Calculated properties

LiSr15(O2)16 [P1, no. 1] was studied in r²SCAN0, where its formation energy per atom equals -2.0 eV per atom.

Li5CuS3 [I-4m2, no. 119] was studied in hybrid DFT (HSE06), where its volume per atom equals 15 Å3/atom.

CoOs2Au2Al4 [I4/mmm] was studied in DFT (r2SCAN), where its formation energy per atom equals -0.5 eV per atom.

fluorite CdF2(111) surface was studied in DFT (r2SCAN), where its NH3 adsorption energy E_ads from the exchange-correlation functional used in this trial equals -0.89 eV.

Within DFT (r2SCAN), Ti5CN4 [I4/m] is found to have a formation energy per atom of -1.8 eV per atom.

Si2O3S2(001) surface [C2/c, no. 15] was studied in DFT (r2SCAN), where its E_surf equals 0.9 J/m2.

CaBe2As2 [Pnma, no. 62] was studied in r²SCAN+rVV10, where its compression modulus equals 77 GPa.

ordered Ge0.75Si0.25O2 [P3221, no. 154] was studied in DFT (r2SCAN), where its volume per atom equals 13 Å3/atom.

Within DFT (r2SCAN), beta-NiAl is found to have a modulus of rigidity of 84 GPa and an E of 219 GPa. In experiments on it, the shear modulus is 71.5 GPa (polycrystal, 295 K) and the Young's modulus is 206 GPa (B2).

MnTa3O6 [C2/m, no. 12] was studied in DFT (r2SCAN), where its net magnetization equals 0.0 Bohr magnetons per atom.

LiMg2InO4 [I4/mmm, no. 139] was studied in r²SCAN+rVV10, where its formation energy per atom equals -2.5 eV per atom.

Zr11C10O2 [P-3m1, no. 164] was studied in DFT (PBEsol), where its net magnetization equals 0.0 Bohr magnetons per atom.

Within hybrid DFT (HSE06), K3SbO [Cm, no. 8] is found to have a calculated smallest direct band-gap energy E_g,dir of 1.67 eV and a calculated band-gap energy (incl. SOC) of 1.54 eV.

W2NiRu(111) surface [I4/mmm, no. 139] (spin-paired calculation) was studied in DFT (r2SCAN), where its vacuum work function equals 4.7 eV.

Within r²SCAN+rVV10, the (0001) surface of NaPtGa2 [R-3m] is found to have a vacuum work function of 1.9 eV.

Within DFT (r2SCAN), KCuAu4 [Cmmm, no. 65] is found to have a calculated density of 12.21 g/cc, a ΔE vs. competing phases of 8 meV atom⁻¹, an energy of cohesion of 3.29 eV per atom and a D(E_F) of 0.22 per eV per atom.